Calculated properties

We ran PET-OMAD-S+D3(BJ) (machine-learned potential) on triclinic Zn2Cd2SeS3 in #1 and found that its volume is 21.1 Å³ per atom.
When MnNi2Al in Fm-3m is calculated with LDA, the volume is 11.2 Å³ per atom.
We ran HSE06 on monoclinic In3AlN2Sb2 in #6 and found that its volume is 20.7 Å³ per atom.
When YPdIn in P-62m is calculated with r2SCAN+D3(BJ), the volume is 21.4 Å³ per atom.
We ran vdW-DF-cx on rhombohedral ordered MgSe0.25Te0.75 in #160 and found that its volume is 32.6 Å³ per atom.
We ran LDA on Cs3RbSe2 in P-4m2 (at 0.5 GPa) and found that its volume is 42.3 Å³ per atom.
When rhombohedral Rb3LuBr6 in #148 is calculated with MS1, the volume is 41.5 Å³ per atom.
We ran PBEsol on Ba2CdWO6 in I4/m (at 2 GPa) and found that its volume is 14.1 Å³ per atom.
We ran r2SCAN on orthorhombic copper germanium selenide in #44 ((010) in-plane biaxial strain of +1%) and found that its volume is 21.8 Å³ per atom. When unstrained Cu2GeSe3 (Cc) is measured, the volume is 21.48 Å³/atom (293 K, diffraction).
We ran r2SCAN+rVV10 on phi-AgIn2 in #140 and found that its volume is 22.1 Å³ per atom. In the lab, AgIn2 (I4/mcm) shows a volume of 22.17 Å³/atom (diffraction).
When rhombohedral As2SSe2 in #166 ((0001) in-plane biaxial strain of -2.25%) is calculated with SevenNet-l3i5+D3(BJ) (machine-learned potential), the volume is 20.9 Å³ per atom.
When tetragonal AgMnSe2 in #122 is calculated with LDA (remark: not the ground state), the volume is 21.9 Å³ per atom.